DFT results

Crystal, Symmetry, System, experiment, Functional, Remark, Calculated Eg [eV]
Ag2CdSiSe4, Pmn21, -, -, HSE06, -, 1.5
YLuRu4Ge2Si2, Amm2, -, -, rev-vdW-DF2, -, 0.0
TiPdAu, I4mm, -1.5% biaxial (110) strain at constant perpendicular cell length, -, PBEsol, -, 0.0
CsZn2BO3Cl2, R32, biaxially strained by -0.5% in the (0001) plane, -, WC, -, 3.8
Nb3Rh, Pm-3n, -, "band gap 0 eV (A15, a metal, no gap)", SCAN+rVV10, -, 0.0
hafnon (HfSiO4), -, biaxially strained by +2% in the (110) plane, unstrained HfSiO4 (amorphous): band gap 6.0 eV, HSE06, -, 7.0
VSn2S3Se3, R3, biaxially strained by +2.4% in the (0001) plane, -, LDA, -, 0.0
MgZn2O3, Pmn21, -, "MgZn2O3 (alloy, P63mc): band gap 3.99 eV (film, optical transmission)", DD-PBE0, -, 3.8
CoPd3, P4/mmm, "+2% biaxial strain in the (001) plane, other dimensions held", -, HSE06, -, 0.0
ordered Zr0.5Ti0.5MoSi, P4mm, -, -, WC, -, 0.0
HgMg3SeTe3, P3m1, -, -, HSE06, -, 1.4
InGa2N2Sb, Cm, -, -, HSE06, -, 0.0
B1 GaN, -, biaxially strained by +1.5% in the (110) plane, "unstrained GaN (hexagonal): band gap 3.4 eV (298 K, direct, approximate)", HISS, -, 2.4
BiSe2S3F, P1, -, -, HSE06+D3(BJ), -, 0.7
ordered Mg0.5Cd0.5Se, P21/m, -, -, HSE06, -, 1.8
Na2LiOCl, P4/mmm, -, -, rSCAN, -, 3.6
W8NbMo, P-1, biaxially strained by -4.5% in the (001) plane, -, r2SCAN, -, 0.0
ScBi3S6, R-3, -, -, r2SCAN, -, 2.0
MgCN2, R-3m, -, -, r2SCAN, -, 4.3
ScSbNi2O6, R3, biaxially strained by -1% in the (11-20) plane, -, PBEsol, not the ground state, 0.6
Hg7S5Se2, R3m, on the lattice of Cd7S5Se2, -, HISS, -, 0.3
In2C3N6, C2/m, "+3% [100] uniaxial strain, lateral dimensions fixed", -, evGW0@PBEsol, -, 2.6
orthorhombic CsPbBr3, -, -2.4% uniaxial deformation along [100], -, r2SCANh+SOC, -, 3.2
PtCu3Ag2, P-3m1, -, -, PBEsol, -, 0.0